Simulation summary

δ-WN, (0001) in-plane biaxial strain of +2%
functional: GGA-PBE
mean atomic volume: 11 Å³/atom
observed: unstrained WN (P-6m2): volume = 10.23 Å³/atom (diffraction)

B1 TaC
functional: r²SCAN
mean atomic volume: 11 Å³/atom
observed: volume = 11.04 Å³/atom (diffraction)

Zn7S5Se2 (space group I-4m2, tetragonal)
functional: Stillinger-Weber (force field)
mean atomic volume: 21 Å³/atom

ordered CdS0.5Se0.5 (space group C2/m, monoclinic), (100) in-plane biaxial strain of -0.75%
functional: WC
mean atomic volume: 21 Å³/atom